Simulation summary

When PtPd3P (space group C2/m, #12) (biaxially strained by +2% in the (001) plane) is calculated with r2SCAN meta-GGA, the atomic volume is 15.5 A^3/atom. When SnGe5S3Te3 (space group Cm, #8) is calculated with PET-OMat-S (machine-learned potential), the atomic volume is 26.3 A^3/atom. When Sn2Ge5S7 (space group R-3m, #166) is calculated with PET-OMAD-S (machine-learned potential), the atomic volume is 20.2 A^3/atom. We ran DFT (PBEsol) on RuAgPtNiAl4 (space group Pmmm) and found that its atomic volume is 13.6 A^3/atom. We ran DFT (PBEsol) on ScCu3P2 (space group P-3m1, #164) and found that its atomic volume is 13.5 A^3/atom. When Co2B3 (space group P63/mmc, #194) is calculated with HSE06 hybrid DFT, the atomic volume is 7.8 A^3/atom. We ran PET-OMat-S (machine-learned potential) on TaNi3AlGa (space group P4mm, #99) and found that its atomic volume is 12.9 A^3/atom. When HfTi2Zn2Al2 (space group C2/m, #12) is calculated with r2SCAN meta-GGA, the atomic volume is 16.3 A^3/atom. When Ag5Pd5Sn2 (space group Pmm2, #25) (ordering with Pmm2 symmetry, 17% of pairs unlike) is calculated with r2SCAN meta-GGA, the atomic volume is 17.0 A^3/atom. When HfTa2Pt2S10 (space group C2/m, #12) (biaxially strained by +4.5% in the (001) plane) is calculated with rev-vdW-DF2, the atomic volume is 20.8 A^3/atom. Experimentally, unstrained MgGa (I41/a) has a volume of 19.16 Å³/atom (diffraction). We ran BEEF-vdW on MgGa (space group C2/m, #12) (uniaxial [001] strain of +1.6%) and found that its atomic volume is 20.1 A^3/atom. When Ca2PbI6 (space group P-31m, #162) is calculated with rev-vdW-DF2, the atomic volume is 40.9 A^3/atom. Experimentally, C8H4N2O2 (P21/c) has a volume of 10.21 Å³/atom (173 K, diffraction). We ran rVV10 on C8H4N2O2 (space group P21/c, #14) and found that its atomic volume is 10.5 A^3/atom. We ran DFT (PBEsol) on BaSr2Zn4 (space group Immm, #71) and found that its atomic volume is 28.6 A^3/atom. When Ni3AgSn3 (space group Cm, #8) is calculated with HSE06 hybrid DFT, the atomic volume is 17.2 A^3/atom. We ran DFT-LDA on lead-tin yellow type I (Pb2SnO4) (space group I4/mmm, #139) (12 GPa) and found that its atomic volume is 13.9 A^3/atom. We ran SCAN+rVV10 on VHg (space group Pm-3m) (remark: not the ground state) and found that its atomic volume is 17.5 A^3/atom. We ran PBEsol+D3 on Al2NP (space group R3m, #160) (biaxially strained by -0.8% in the (10-10) plane) and found that its atomic volume is 14.8 A^3/atom. We ran HSE06 hybrid DFT on Sr2Au4AgSn3 (space group P-4m2, #115) (biaxially strained by +2% in the (001) plane) and found that its atomic volume is 25.1 A^3/atom. When ordered InP0.25As0.75 (space group Amm2, #38) is calculated with r2SCAN meta-GGA, the atomic volume is 27.8 A^3/atom. When Nb2PtNi3 (space group Pmm2, #25) is calculated with r2SCAN meta-GGA, the atomic volume is 13.7 A^3/atom. We ran DFT (PBEsol) on SrPd2Sn2 (space group P4/nmm) and found that its atomic volume is 22.7 A^3/atom. We ran HISS on FePt2Mn (space group Pmmm) (remark: not the ground state; doubtful: the cell isn't fully relaxed) and found that its atomic volume is 15.0 A^3/atom. We ran HSE12 on TiPt2Al (space group P4/mmm, #123) and found that its atomic volume is 14.6 A^3/atom. We ran HSE06 hybrid DFT on PbCd2HgSe4 (space group C2, #5) and found that its atomic volume is 31.7 A^3/atom. We ran PET-OMat-S (machine-learned potential) on YScSi (space group I4/mmm, #139) and found that its atomic volume is 22.8 A^3/atom. We ran DFT (PBEsol) on Au4InSn2Sb (space group I4/mmm, #139) and found that its atomic volume is 22.5 A^3/atom. We ran r2SCAN meta-GGA on AgCuInGaSe4 (space group I-4, #82) (biaxially strained by +2% in the (100) plane) and found that its atomic volume is 25.0 A^3/atom. When Zr2HgAl (space group P4/mmm, #123) is calculated with PET-OMat-S (machine-learned potential), the atomic volume is 20.4 A^3/atom. We ran r2SCAN meta-GGA on BaMgBiTaO6 (space group F-43m, #216) and found that its atomic volume is 13.0 A^3/atom. Measurements on unstrained GeBi2Te4 (R-3m) find a volume of 29.61 Å³/atom (diffraction). We ran rVV10 on GeBi2Te4 (space group R-3m, #166) (uniaxial [11-20] strain of -1.2%) and found that its atomic volume is 33.8 A^3/atom. Experimentally, C12H12S4 (P21/c) at ambient pressure has a volume of 10.66 Å³/atom (296 K, diffraction). When C12H12S4 (space group P21/c, #14) (0.5 GPa) is calculated with rVV10, the atomic volume is 9.8 A^3/atom.